First-principles data

compound  space group  case  functional  remark  result  measured
B2 YCu  -  constrained to the YRh lattice  PBEsol  -  mean nearest-neighbor separation 2.929 Å; average Cu-site bond length (8 nearest neighbors) 2.929 Å  -
ordered GeSb₂Se₁.₅Te₂.₅  R3m, No. 160  +2.25% equibiaxial strain in (0001), other strain components zero  rev-vdW-DF2  -  mean nearest-neighbor separation 2.948 Å; shortest Ge–neighbor distance in the first coordination shell 2.743 Å; maximum distance from Ge to its first-shell neighbors 2.861 Å  -
Ag3Cu3Sn2  Pm  +3% uniaxial strain along [100], other dimensions held  PBE  -  mean nearest-neighbor separation 2.750 Å; shortest Ag–neighbor distance in the first coordination shell 2.764 Å; maximum distance from Ag to its first-shell neighbors 3.390 Å  -
In  R-3m  -  PBEsol  doubtful  mean nearest-neighbor separation 3.139 Å; cell length a 3.568 Å; lattice constant c 7.106 Å; average In-site bond length (6 nearest neighbors) 3.139 Å  -
InGa₂Sb₃  Imm2, No. 44  +2% equibiaxial strain in (001), other strain components zero  PBEsol  -  mean nearest-neighbor separation 2.708 Å; shortest Sb–neighbor distance in the first coordination shell 2.684 Å; maximum distance from Sb to its first-shell neighbors 2.857 Å  -
Cs2SnCdCl6  P4/mmm  on the lattice of Cs2SnGeCl6  PBEsol  -  mean nearest-neighbor separation 2.848 Å; average Cd-site bond length (6 nearest neighbors) 2.643 Å  -
TiO₂  Pca2₁, No. 29  constrained to the ZrO₂ lattice  PBE  -  mean nearest-neighbor separation 1.862 Å  -
MoWO₅  Amm2, No. 38  constrained to the TiWO₅ lattice  PBEsol  -  mean nearest-neighbor separation 1.891 Å; average Mo-site bond length (5 nearest neighbors) 1.919 Å  -
LiIr₂Tl  P6₃/mmc, No. 194  constrained to the LiCo₂Tl lattice  PBEsol  -  mean nearest-neighbor separation 2.466 Å; average Ir-site bond length (11 nearest neighbors) 2.629 Å  -
SbInSeTe₂  -  sheet, constrained to the SbBiSeTe₂ lattice  PBE  -  mean nearest-neighbor separation 2.966 Å; vertical distance between the top and bottom atoms 6.756 Å; average In-site bond length (6 nearest neighbors) 2.969 Å  -
ordered Cd₀.₅Hg₀.₅S  P4̄m2, No. 115  +2% strain along the [110] axis, no transverse cell relaxation  PBEsol  -  mean nearest-neighbor separation 2.550 Å; shortest Cd–neighbor distance in the first coordination shell 2.544 Å; maximum distance from Cd to its first-shell neighbors 2.544 Å  -
Ni6PSn2  P-62m  on the lattice of Ni6BSn2  PBE  -  mean nearest-neighbor separation 2.328 Å; average P-site bond length (9 nearest neighbors) 2.256 Å  -
Au  Im-3m  -  PBEsol  doubtful  mean nearest-neighbor separation 2.805 Å; average Au-site bond length (8 nearest neighbors) 2.805 Å  -
MnFeCoSn  F-43m  -  PBEsol  -  mean nearest-neighbor separation 2.549 Å; cell length a 5.888 Å; average Sn-site bond length (8 nearest neighbors) 2.549 Å  a = 5.999 Å (powder XRD)
Al2AsSb  R3m  on the lattice of Ga2AsSb  PBEsol  -  mean nearest-neighbor separation 2.506 Å; average Al-site bond length (4 nearest neighbors) 2.556 Å  -
Hf₂ZrSe₆  -  sheet, biaxial strain ε∥ = -1.5%  PBEsol  -  mean nearest-neighbor separation 2.646 Å; vertical distance between the top and bottom atoms 3.197 Å; shortest Se–neighbor distance in the first coordination shell 2.644 Å; maximum distance from Se to its first-shell neighbors 2.664 Å  -